compound, symmetry, functional, result, measured
SrCu2Zn2, I4/mmm, r2SCAN, modulus of the copper nuclear quadrupole coupling e²Qq/h 12.8 MHz; highest Cu NQR frequency 6.42 MHz; V_zz at the Zn nucleus 1.43 ×10²¹ V/m²; asymmetry parameter of the electric field gradient at Zn 0.00; modulus of the zinc nuclear quadrupole coupling e²Qq/h 4.23 MHz; highest Zn NQR frequency 1.27 MHz, -
CrCo2Ru, P4/mmm, r2SCAN, modulus of the cobalt nuclear quadrupole coupling e²Qq/h 15.6 MHz; highest Co NQR frequency 3.16 MHz; V_zz at the Ru nucleus -5.26 ×10²¹ V/m²; asymmetry parameter of the electric field gradient at Ru 0.00; modulus of the ruthenium nuclear quadrupole coupling e²Qq/h 58.5 MHz; highest Ru NQR frequency 17.5 MHz, -
Pd3Ca2Ge2, C2/m, r2SCAN, modulus of the germanium nuclear quadrupole coupling e²Qq/h 20.2 MHz; highest Ge NQR frequency 3.36 MHz, -
CuHoBaTe3, Cmcm, r²SCAN+rVV10, modulus of the copper nuclear quadrupole coupling e²Qq/h 3.05 MHz; highest Cu NQR frequency 1.76 MHz, -
chalcopyrite GaCuS2, -, r2SCAN, modulus of the gallium nuclear quadrupole coupling e²Qq/h 1.76 MHz; highest Ga NQR frequency 0.882 MHz; V_zz at the S nucleus -7.37 ×10²¹ V/m²; asymmetry parameter of the electric field gradient at S 0.83; modulus of the sulfur nuclear quadrupole coupling e²Qq/h 12.4 MHz; highest S NQR frequency 6.85 MHz, -
Sn3InAu4Sr2, P-4m2, r2SCAN, modulus of the indium nuclear quadrupole coupling e²Qq/h 124 MHz; highest In NQR frequency 20.7 MHz, -
MoHfMgO6, P42nm, r2SCAN, modulus of the hafnium nuclear quadrupole coupling e²Qq/h 890 MHz; highest Hf NQR frequency 190 MHz; V_zz at the Mo nucleus -3.27 ×10²¹ V/m²; asymmetry parameter of the electric field gradient at Mo 0.46; modulus of the molybdenum nuclear quadrupole coupling e²Qq/h 1.74 MHz; highest Mo NQR frequency 0.502 MHz, -
LiGaO2, Pna21, r2SCAN, modulus of the gallium nuclear quadrupole coupling e²Qq/h 5.22 MHz; highest Ga NQR frequency 2.65 MHz, "quadrupole coupling 6.17 MHz (for Ga, for ⁶⁹Ga, by solid-state NMR, on a powder)"
KSbBrF3, P-1, r2SCAN, modulus of the antimony nuclear quadrupole coupling e²Qq/h 392 MHz; highest Sb NQR frequency 115 MHz; V_zz at the Br nucleus -9.31 ×10²¹ V/m²; asymmetry parameter of the electric field gradient at Br 0.48; modulus of the bromine nuclear quadrupole coupling e²Qq/h 69.5 MHz; highest Br NQR frequency 36.1 MHz, -
V2NiTe2O10, P-1, r²SCAN+U, modulus of the vanadium nuclear quadrupole coupling e²Qq/h 6.15 MHz; highest V NQR frequency 1.25 MHz; V_zz at the Te nucleus -47.5 ×10²¹ V/m²; asymmetry parameter of the electric field gradient at Te 0.29, -
ScRbSe4, P4/nbm, r²SCAN+rVV10, modulus of the scandium nuclear quadrupole coupling e²Qq/h 6.53 MHz; highest Sc NQR frequency 1.40 MHz; V_zz at the Se nucleus 52.2 ×10²¹ V/m²; asymmetry parameter of the electric field gradient at Se 0.18, -
BaMgO2, P3121, r2SCAN, modulus of the magnesium nuclear quadrupole coupling e²Qq/h 9.13 MHz; highest Mg NQR frequency 2.74 MHz; V_zz at the O nucleus 1.71 ×10²¹ V/m²; asymmetry parameter of the electric field gradient at O 0.49; modulus of the oxygen nuclear quadrupole coupling e²Qq/h 1.06 MHz; highest O NQR frequency 0.304 MHz, -
RbTaCl6, C2/c, r²SCAN+rVV10, modulus of the tantalum nuclear quadrupole coupling e²Qq/h 53.7 MHz; highest Ta NQR frequency 10.6 MHz, -
Mg3Pd3Ga, R-3m, r2SCAN, modulus of the palladium nuclear quadrupole coupling e²Qq/h 130 MHz; highest Pd NQR frequency 38.8 MHz; V_zz at the Ga nucleus 6.45 ×10²¹ V/m²; asymmetry parameter of the electric field gradient at Ga 0.00; modulus of the gallium nuclear quadrupole coupling e²Qq/h 26.7 MHz; highest Ga NQR frequency 13.3 MHz, -
NpPdBaTe3, P21/m, r²SCAN+rVV10, modulus of the palladium nuclear quadrupole coupling e²Qq/h 134 MHz; highest Pd NQR frequency 35.6 MHz, -
NbLa2KO6, C2/m, r2SCAN, modulus of the niobium nuclear quadrupole coupling e²Qq/h 69.1 MHz; highest Nb NQR frequency 11.5 MHz, -
SnPdK, C2/m, r2SCAN, modulus of the palladium nuclear quadrupole coupling e²Qq/h 103 MHz; highest Pd NQR frequency 29.7 MHz; V_zz at the Sn nucleus 5.93 ×10²¹ V/m²; asymmetry parameter of the electric field gradient at Sn 0.40, -
Al3PtZr2, R-3m, r2SCAN, modulus of the aluminum nuclear quadrupole coupling e²Qq/h 3.84 MHz; highest Al NQR frequency 1.05 MHz, -
ZnCuNi, C2/c, r2SCAN, modulus of the copper nuclear quadrupole coupling e²Qq/h 8.76 MHz; highest Cu NQR frequency 4.50 MHz; V_zz at the Zn nucleus 1.22 ×10²¹ V/m²; asymmetry parameter of the electric field gradient at Zn 0.06; modulus of the zinc nuclear quadrupole coupling e²Qq/h 3.61 MHz; highest Zn NQR frequency 1.08 MHz, -
HgBiNaCl6, P-31c, r²SCAN+rVV10, modulus of the bismuth nuclear quadrupole coupling e²Qq/h 37.7 MHz; highest Bi NQR frequency 6.29 MHz; V_zz at the Cl nucleus -10.5 ×10²¹ V/m²; asymmetry parameter of the electric field gradient at Cl 0.24; modulus of the chlorine nuclear quadrupole coupling e²Qq/h 20.7 MHz; highest Cl NQR frequency 10.5 MHz, -
InPt3Mg2Y3, Amm2, r2SCAN, modulus of the indium nuclear quadrupole coupling e²Qq/h 63.5 MHz; highest In NQR frequency 10.5 MHz, -
Al2Pd8Ge, C2/m, r2SCAN, modulus of the germanium nuclear quadrupole coupling e²Qq/h 16.5 MHz; highest Ge NQR frequency 2.71 MHz, -
PdMnSc2C, P4/mmm, r2SCAN, modulus of the manganese nuclear quadrupole coupling e²Qq/h 134 MHz; highest Mn NQR frequency 40.2 MHz; V_zz at the Pd nucleus 6.76 ×10²¹ V/m²; asymmetry parameter of the electric field gradient at Pd 0.16; modulus of the palladium nuclear quadrupole coupling e²Qq/h 108 MHz; highest Pd NQR frequency 32.2 MHz, -
BaCuF6, R-3m, r2SCAN, modulus of the copper nuclear quadrupole coupling e²Qq/h 1.33 MHz; highest Cu NQR frequency 0.665 MHz; V_zz at the F nucleus 20.5 ×10²¹ V/m²; asymmetry parameter of the electric field gradient at F 0.14, -